Calculated properties

- YInN2 (P3m1): LDA volume per atom 16.1 Å³ per atom
- InS, sheet, -1.5% uniaxial strain in its plane, at right angles to a shortest lattice vector: PBEsol CBM effective mass 0.24 m_e
- Ba2O6TiZr (P4mm, #99), +2% biaxial strain in the (001) plane: PBE calculated minimum direct energy gap 2.308 eV
- AlInMn (Fmmm, #69), -0.8% biaxial strain in the (010) plane: PBEsol average DOS within approximately ±0.2 eV of the Fermi level 0.591 states/eV per atom, degree of spin polarisation around EF -18.53 %, largest single-site spin moment (m_max) 1.616 μB, E_strain 1.112 meV per atom, mean biaxial stress (tension positive) -1.219 GPa
- tungsten: PBE volume per atom 16.1 Å³ per atom; vs experiment: volume 15.85 Å³/atom (diffraction)
- GeP2Pb (P3m1, #156): r²SCAN+D3(BJ) volume per atom 27.2 Å³ per atom
- zinc-blende ZnS: HSE06@PBE calculated energy band gap 3.41 eV; vs experiment: band gap 3.6 eV (sphalerite, at Γ)
- L10 AuAg (P4/mmm), +3% uniaxial strain along [100]: MACE-MPA-0 (machine-learned potential) volume per atom 18.1 Å³ per atom
- thortveitite-type indium germanate, +2% uniaxial strain along [010], other dimensions held: PBEsol+D3(BJ) calculated energy band gap 1.83 eV; vs experiment: unstrained In2Ge2O7 (C2/m): band gap 4.43 eV
- S4SnW (Imma, #74), +1.5% biaxial strain in the (001) plane: PET-OMAD-S (machine-learned potential) E_strain 2.360 meV per atom, mean biaxial stress (tension positive) 1.192 GPa
- zinc-blende BP (F-43m): PET-MAD-S 1.6 (machine-learned potential) bulk modulus B0 169 GPa; vs experiment: bulk modulus 175 GPa (polycrystal, 298 K)
- Al2PAs (R3m), -0.5% uniaxial strain along [0001]: PBEsol softest optical mode frequency at q = 0 (negative if unstable) 84.62 cm^-1, direction-averaged optical dielectric constant 8.927
- ordered TiSi0.5Ge0.5 (Pmmm, #47): optB88-vdW volume per atom 15.7 Å³ per atom
- TiTa2Si6 (C222): r2SCAN average DOS within approximately ±0.2 eV of the Fermi level 0.220 states/eV per atom
- Hf2N4VZr (Cmmm, #65): PET-OMat-S (machine-learned potential) (remark: without LO-TO splitting) top zone-centre optical mode 581 cm^-1
- AlN8ScY6 (P2/m, #10), +0.5% uniaxial strain along [100]: PBEsol longest Sc bond length in the first coordination shell 2.329 Å, average strain perpendicular to the loading direction -0.115 %
- PtSi4Ta3 (Pm, #6), +2% biaxial strain in the (001) plane: PBEsol average DOS within approximately ±0.2 eV of the Fermi level 0.523 states/eV per atom, E_strain 6.909 meV per atom, mean biaxial stress (tension positive) 3.574 GPa
- BCaNSn (P4/nmm, #129): vdW-DF-cx (remark: doubtful: it includes the strain energy of another functional's geometry) formation energy -0.45 eV/atom
- C3V4Zr (P63/mmc, #194), at 5 GPa: PBEsol average DOS within approximately ±0.4 eV of the Fermi level 0.673 states/eV per atom
- nickel, -1.5% biaxial strain in the (111) plane: MACE-MPA-0 (machine-learned potential) E_strain 7.215 meV per atom, mean biaxial stress (tension positive) -7.312 GPa
- Cd3O8Sn5 (P4mm, #99), on the lattice of Sn5Zn3O8: rev-vdW-DF2 average DOS within approximately ±0.4 eV of the Fermi level 0.236 states/eV per atom
- HfTiO4 (C2/m), +4.5% biaxial strain in the (001) plane, other dimensions held: PBE calculated minimum direct energy gap 3.144 eV
- HfO4Sn (P4/mmm, #123): GW (G0W0 from PBE) calculated energy band gap 1.89 eV
- Se3Te (Fmmm, #69): LDA (remark: doubtful: it includes the strain energy of another functional's geometry) total energy with respect to the Cmmm-ordered phase 26.54 meV per atom